crystal & symmetry & case & theory & remark & result & measured \\
\hline
Zr$_2$W$_2$N$_3$ & C2/m & uniaxial [100] strain of +1.6%, laterally clamped & BLYP & - & average DOS within approximately ±0.2 eV of the Fermi level 0.258 states/eV per atom & - \\
C$_{10}$H$_8$Br$_2$Cl$_2$As$_2$Pt & P-1 & - & rVV10 & - & enthalpy of formation -0.06 eV atom⁻¹ & - \\
La$_{12}$Zn$_3$Al & P4/mmm & - & DFT-PBEsol & without LO-TO splitting & highest optical phonon frequency at Γ 177 cm⁻¹ & - \\
Ba$_2$LaCoO$_6$ & Fm-3m & (001)-plane biaxial strain: +2%, cell clamped out of plane & DFT-PBEsol & - & average DOS within approximately ±0.2 eV of the Fermi level 0.573 states/eV per atom; near-E$_F$ spin polarization -98.83 %; largest single-site spin moment (m$_{max}$) 1.374 μB; strain energy 10.79 meV atom⁻¹; half-trace of the in-plane stress tensor (compression negative) 5.883 GPa & - \\
Nb$_8$Tl & I4/mmm & - & rMS-RPBEl & - & average DOS within approximately ±0.2 eV of the Fermi level 1.036 states/eV per atom & - \\
SnS$_3$ & P4/nmm & - & DFT-r2SCAN & - & volume per atom 22.0 Å³ per atom & - \\
AlB$_4$NP$_4$ & R3m & - & DFT-PBEsol & - & volume per atom 11.6 Å³ per atom & - \\
Pb$_4$STe$_3$ & P4/mmm & +1% uniaxial deformation along [001] & DFT-HSE06 & - & volume per atom 33.0 Å³ per atom & - \\
BaTiIrGa & F-43m & - & DFT-r2SCAN & - & volume per atom 19.5 Å³ per atom & - \\
Ag2CdSiS4 & Pmn21 & - & DFT-HSE06 & - & calculated minimum direct band gap 2.242 eV & band gap = 2.56 eV (powder, diffuse reflectance) \\
AgI$_4$ & C2/m & - & SCAN+rVV10 & doubtful: it includes the strain energy of another functional's geometry & enthalpy of formation -0.32 eV atom⁻¹ & - \\
VSiC2 & P3m1 & +0.5% uniaxial strain along [11-20] & MACE-MPA-0 (machine-learned potential) & - & volume per atom 11.1 Å³ per atom & - \\